- Y2LaGaN [P4/mmm]: GGA-PBEsol in-plane ρλ product 22.57 10⁻¹⁶ Ω m², ρλ figure of merit for c-axis transport 21.13 10⁻¹⁶ Ω m², Poisson's ratio from the Hill-averaged bulk and shear moduli 0.229, v_L (polycrystal) 5.209 km/s, polycrystalline shear wave velocity 3.088 km/s, θ_D from the mean sound velocity 362.0 K
- WTe3Se8 [R-3m, no. 166], at a pressure of 3 GPa: HSE computed band gap 0.00 eV
- Hg4ZnS4Se [R3m, no. 160], at the lattice parameters of Cd4ZnS4Se: MACE-MPA-0 (machine-learned potential) softest optical mode frequency at q = 0 (negative if unstable) 19.32 cm^-1
- PdCo8 [I4/mmm, no. 139]: vdW-DF2 average volume per atom 12.3 Å^3/atom
- V5Ni [P2/m, no. 10]: optB86b-vdW (remark: doubtful: it includes the strain energy of another functional's geometry) heat of formation -0.07 eV atom⁻¹
- Mo2Cu3Ni [P-6m2]: r²SCAN bulk modulus 199 GPa
- ZnSnAs2 (zinc tin arsenide) [P-4m2, no. 115]: HSE12s average volume per atom 25.4 Å^3/atom; vs experiment: ZnSnAs2 (I-42d): volume 25.04 Å³/atom (diffraction)
- PbO [I4/m], +2.4% shear strain between [100] and [001]: HSE computed smallest valence-to-conduction band gap at the same k-point 2.385 eV; vs experiment: unstrained PbO (P4/nmm): smallest direct gap 2.84 eV (300 K, optical absorption)
- In4BSb5 [Imm2]: HSE03 average volume per atom 31.2 Å^3/atom
- In2AlNAs2 [I-4m2, no. 119], +1% (001) biaxial strain, out-of-plane dimension fixed: r²SCAN average nearest-neighbor distance ⟨d_NN⟩ 2.362 angstrom, minimum first-shell coordination distance d_min of N 2.276 angstrom, maximum first-shell bond length around nitrogen 2.276 angstrom
- Ba2CuZnO4 [P4/mmm, no. 123]: OFR2 density of states within about 0.2 eV of the Fermi energy 0.088 states/eV per atom
- InAs (indium arsenide) [P4_2/mnm, no. 136]: DFT-LDA average volume per atom 29.4 Å^3/atom; vs experiment: InAs (F-43m): volume 27.79 Å³/atom (diffraction)
- InBN2 [P-4m2, no. 115], at a pressure of 4.5 GPa: MS-B86bl average volume per atom 9.9 Å^3/atom
- AgIn [Cmcm, no. 63]: GGA-PBEsol density of states within about 0.2 eV of the Fermi energy 0.317 states/eV per atom, Drude plasma energy ħω_p averaged over directions 7.669 eV, ρ_0λ averaged over transport directions 10.50 10⁻¹⁶ Ω m²
- SrIr2B2 [Fddd, no. 70]: r2SCAN+SOC density of states within about 0.2 eV of the Fermi energy 0.167 states/eV per atom
- Ta2TiSi2C5 [P3m1, no. 156]: PET-MAD-S 1.6 (machine-learned potential) (remark: without LO-TO splitting) top zone-centre optical mode 831 cm^-1
- tetragonal lanthanum vanadate [I4_1/amd, no. 141], uniaxially strained by +2% along [001]: AM05 computed band gap 2.95 eV; vs experiment: LaVO4 (P21/c): optical gap 3.4 eV (roughly, from a Tauc plot that assumes an indirect gap, at room temperature, by diffuse reflectance, on a polycrystal)
- BaPbHf2O6 [Cm, no. 8]: GGA-PBEsol relative permittivity ε_r (electronic contribution, averaged over directions) 4.853, static refractive index n(0) averaged over directions 2.203
- ScNiSi [P-62m, no. 189]: r2SCAN+rVV10 heat of formation -0.82 eV atom⁻¹
- CdHg2S3 [Cc, no. 9]: r²SCAN length of lattice vector a 7.238 angstrom, lattice parameter b 12.54 angstrom, unit-cell edge length c 7.245 angstrom, crystallographic density D_x 6.538 g cm⁻³, average nearest-neighbor distance ⟨d_NN⟩ 2.551 angstrom, conventional unit cell angle β 109.5 deg
- ordered Mo0.5W0.5O3 [Cmm2, no. 35]: GGA-PBEsol (remark: doubtful) relative permittivity ε_r (electronic contribution, averaged over directions) 5.918, static refractive index n(0) averaged over directions 2.433
- Mg2CdZn2Se5 [R3m, no. 160]: GGA-PBEsol computed smallest valence-to-conduction band gap at the same k-point 1.203 eV
- CsLiZnS2 [I-4m2, no. 119]: HSE computed band gap 3.77 eV
- SrAlSi [I4_1md, no. 109]: GGA-PBEsol average volume per atom 23.6 Å^3/atom
- Mn2Co4In3Ga3 [I4/mmm, no. 139]: GGA-PBEsol crystallographic density D_x 9.156 g cm⁻³, average nearest-neighbor distance ⟨d_NN⟩ 2.585 angstrom, length of lattice vector a 4.080 angstrom, unit-cell edge length c 19.60 angstrom, mean separation ⟨d⟩ between gallium and its 8 closest neighbors 2.615 angstrom, mean separation ⟨d⟩ between indium and its 8 closest neighbors 2.614 angstrom
- PdF3 (palladium trifluoride) [R-3c, no. 167]: HSE12s (remark: doubtful: it relaxed to a cell whose proportions differ from the given one's by over 8%) density of states within about 0.2 eV of the Fermi energy 0.279 states/eV per atom
- zinc-blende SiGe [F-43m], +0.75% uniaxial strain along [110]: GGA-PBEsol computed smallest valence-to-conduction band gap at the same k-point 1.540 eV
- CaInAsO [P63mc]: HSE computed band gap 1.59 eV
- Ta2InAl [I-4m2], on the lattice of Zr2InAl: GGA-PBEsol density of states within about 0.2 eV of the Fermi energy 0.789 states/eV per atom, mean Fermi speed 3.664 10⁵ m/s, Drude plasma energy ħω_p averaged over directions 3.984 eV, Drude plasma frequency for light polarized in the basal plane 3.290 eV, ħω_p,c 5.096 eV, ρ_0λ averaged over transport directions 12.86 10⁻¹⁶ Ω m²
- Sr2As2O2S3 [C2/m, no. 12]: r²SCAN (remark: doubtful) average electron effective mass 0.40 m₀
- Sc2O2Se [P-3m1, no. 164]: HSE computed band gap 2.10 eV
- TaNbTi2C2 [P3m1, no. 156], at the lattice parameters of TaNbMo2C2: LDA+SOC density of states within about 0.2 eV of the Fermi energy 0.947 states/eV per atom